DFT results

According to PBEsol, a neutral P vacancy in NiAsP in Pca21 (24-atom cell, from the pure elements) has a formation enthalpy of 2.3 eV.

According to PET-OMat-S (machine-learned potential), the (11-20) surface of CaGaAl2As in P3m1 (6.3 Å film) has a specific surface energy of 0.7 J m⁻².

According to r²SCAN, a 2D sheet of Ga8S4SeTe3 has a nearest-neighbor distance averaged over all atoms of 2.414 Å, a distance between the outermost atomic planes of 5.209 Å, a cell parameter a of 7.644 Å, a lattice constant b of 13.13 Å, a mean separation ⟨d⟩ between selenium and its 3 closest neighbors of 2.478 Å and a mean separation ⟨d⟩ between tellurium and its 3 closest neighbors of 2.634 Å.

At the HSE06@PBE level, oxygen-site nitrogen (NO) (site 3 of 3) in GeO8Si3 in Cmmm, no. 65 (12.5% N) shows a calculated HOMO-LUMO gap of 2.791 eV, a net μ_spin per cell of 1 Bohr magnetons and a largest local spin magnetic moment μ_spin of 0.299 Bohr magnetons.

At the r²SCAN+rVV10 level, Cl substituting for Te (site 5 of 7) in WMo3SeTe7 in P3m1 (1 in 28) (remark: doubtful) shows a net μ_spin per cell of 0.125 Bohr magnetons and a largest local spin magnetic moment μ_spin of 0.021 Bohr magnetons.

According to PBE, a (11-20) slab of CoCu (about 7 Å thick) has a work function Φ of 4.4 eV.

At the WC level, a (100) slab of GeRh (about 9 Å thick, with Si for the outermost Ge) shows a work function Φ of 4.9 eV.

According to LDA, AsP3Pd2 in P1, no. 1 has a polycrystalline P-wave velocity of 5.647 km/s, a transverse acoustic velocity vT in polycrystalline form of 3.087 km/s and an elastic-constant Debye temperature TD of 400.6 K.

At the PBEsol level, the (110) surface of Nb2Cr2CN in P4mm (6.4 Å film) (remark: doubtful) shows a nearest-neighbor distance averaged over all atoms of 2.009 Å, a slab thickness d between the centres of the outermost atoms of 4.672 Å and a minimum distance between any two atoms of 1.930 Å.

In experiments on NTi (Fm-3m), the work function is 4.5 eV. At the AM05 level, a (001)-oriented surface of NTi (8.5 Å film) shows a work function Φ of 2.7 eV.

According to PBE, SnScInSe4 in F222 has a D(E) averaged from about 0.4 eV below to about 0.4 eV above EF of 0.248 states/eV per atom.

According to PBEsol, the (10-10) surface of PtAu in R-3m (6.5 Å film) has a nearest-neighbor distance averaged over all atoms of 2.725 Å, a slab thickness d between the centres of the outermost atoms of 5.062 Å and a minimum distance between any two atoms of 2.670 Å.

At the PBE level, oxygen-site nitrogen (NO) (site 1 of 6) in O9Pb3Ti2Zr in Pmm2, no. 25 (11.1% N) shows a net μ_spin per cell of 0.937 Bohr magnetons and a largest local spin magnetic moment μ_spin of 0.450 Bohr magnetons.

At the PBE level, MgY2Sb2 in P4/mbm shows a calculated Eg of 0.0 eV.

At the optB88-vdW level, a (010)-oriented surface of CGeSi2 in Cm, no. 8 (5.2 Å film) shows a work function Φ of 4.6 eV.

According to MACE-MPA-0 (machine-learned potential), C2LiNa3O6 in Cm, no. 8 has a mean atomic volume of 12 Å³/atom.

According to SevenNet-l3i5 (machine-learned potential), a (001)-oriented surface of rutile GeO2 (8.7 Å film) has a specific surface energy of 1.8 J m⁻².

At the r²SCAN+D3(BJ) level, a sheet of InGaSe2 in Cm (3 layers) (remark: doubtful) shows an E_vac − E_CBM of 3.9 eV.

According to HSE06, a sheet of BiSbSTe2 in R3m (2 layers) has a calculated Eg of 0.8 eV.

At the PBE level, AgIr in P-6m2, no. 187 shows a D(E) averaged from about 0.4 eV below to about 0.4 eV above EF of 1.039 states/eV per atom.

According to PBEsol, a (0001) slab of Fe3Sn (about 8 Å thick, with Re for the outermost Sn) (remark: doubtful) has a nearest-neighbor distance averaged over all atoms of 2.453 Å, a distance between the outermost atomic planes of 6.156 Å and a minimum distance d_min from a substitution site to any atom in the rest of the slab of 2.432 Å.

According to r²SCAN, a (101)-oriented surface of CuAl2-type FeSn2 (10.2 Å film) (remark: not the ground state; doubtful) has a work function Φ of 4.2 eV.

At the LDA level, neutral boron in an interstitial position (B_{i}) in tetragonal IrV (under +0.75% of biaxial strain in the (001) plane, 32-atom cell, Ir-rich) (remark: doubtful: it includes the strain energy of another functional's geometry) shows a formation enthalpy of -0.3 eV.

According to PBE, the (100) surface of ZnSnO3 in C2/m (12.6 Å film) has an IP of 6.2 eV.

At the PBEsol level, the (010) surface of Sn3Te2 in P21/m (4.0 Å film) shows an E_vac − E_CBM of 4.4 eV.

According to LDA, a sheet of SnMoS4 in Cm (2 layers) has a work function Φ of 6.1 eV.

At the HSE03 level, O7P2V in P2_1, no. 4 shows a largest local spin magnetic moment μ_spin of 0.814 Bohr magnetons.

When BiIS (Pnma) is measured, the smallest direct gap is 1.63 eV (room-temperature photoluminescence peak). According to PBE+D3, demicheleite-(I) (BiIS) has a calculated minimum direct band gap of 1.823 eV.

At the PBEsol level, a (111) slab of PtSn2 (about 11 Å thick, with Ag for the outermost Sn) shows a nearest-neighbor distance averaged over all atoms of 2.667 Å, a distance between the outermost atomic planes of 8.327 Å and a minimum distance d_min from a substitution site to any atom in the rest of the slab of 2.729 Å.

At the PBE level, a (010)-oriented surface of Ca2PtZn in Amm2, no. 38 (6.3 Å film) shows a D(E) averaged from about 0.2 eV below to about 0.2 eV above EF of 0.460 states/eV per atom.

According to PBEsol, a neutral nitrogen vacancy defect (VN) (next to 6 Zr) in N3TiZr2 in P-3m1, no. 164 (24-atom cell, from the pure elements) has a formation enthalpy of 3.6 eV.

At the PBE+D3(BJ) level, selenium-site phosphorus (PSe) in 1T-PtSe2 in P-3m1, no. 164 (1 in 18) (remark: doubtful) shows a D(E) averaged from about 0.4 eV below to about 0.4 eV above EF of 0.249 states/eV per atom.